r2SCAN gives CaAgBi (space group P6$_3$mc) an atomic volume of 27 A^3/atom.

r2SCAN gives a (010)-oriented Sr$_7$Sn$_3$O$_2$ surface (space group Cmmm) (remark: on (010), N next to Sr, H to Sn) an E$_{ads}$(dissociated NH$_3$, adjacent fragments, r2SCAN) of 0.38 eV.

r2SCAN with spin-orbit coupling predicts that InAl$_4$Sb$_5$ (space group Imm2) has a r2SCAN spin splitting at the valence band maximum of 0.000 meV, a coefficient of the k-linear term in the valence-band-edge spin splitting calculated with r2SCAN of 0.16 eV Å, a proportion of Rashba-type spin texture at the VB edge calculated with r²SCAN of 63 %, a uniaxial share of the spin texture around the valence band maximum, calculated with r2SCAN of 98 % and an overall proportion of VBM spin polarization along one axis from r2SCAN of 97 %.

r2SCAN+rVV10 gives a (100)-oriented ZnAl$_2$Se$_4$ surface (space group I$\bar{4}$) a surface energy σ of 0.7 J/m^2.

r2SCAN predicts that a dilute Li impurity in Co$_3$Ir$_5$ (space group C2/c) has a solution energy of Li of -0.15 eV, an E$_{sol}$(Li) at the solubility limit of 0.64 eV and a Li impurity relaxation volume Ω$_{rel}$ of -3.1 Å³.

r2SCAN predicts that a (211)-oriented A15 V$_3$Sb surface has a surface energy σ of 2.2 J/m^2.

RPBE gives the (116) surface of Ca2Pt7AlAs3 (space group I-4m2) (remark: on (116), nearest to Al) a dissociative adsorption barrier of gas-phase O$_2$ (RPBE) of 0.08 eV.

r2SCAN gives L21 Co$_2$MnAl an E$_f$ of -0.4 eV atom⁻¹. As measured, Co2MnAl (alloy, Pm-3m) has a formation enthalpy of -110.4 kJ/mol (298 K, high-temperature direct synthesis calorimetry).

r2SCAN+rVV10 predicts that a (011)-oriented RuTe$_7$Se$_{32}$ surface (space group P1) has a surface energy σ of 0.2 J/m^2.

r2SCAN gives Y$_2$Co$_7$B$_3$ (space group P6/mmm) an atomic volume of 12 A^3/atom.

r2SCAN+rVV10 predicts that Ga$_4$GeAs$_2$Te (space group I$\bar{4}$2m) has a calculated band gap of 0.6 eV.

RPBE gives a (0001)-oriented KBa$_2$Pd surface (space group P$\bar{3}$m1) (remark: relaxed again to a volume 10% larger than its try's) a DFT-RPBE adsorption energy E$_{ads}$ of H of -0.26 eV, a DFT-RPBE adsorption energy E$_{ads}$ of S of -2.334 eV and a ΔE_H* − ΔE_S* (RPBE) of 2.07 eV.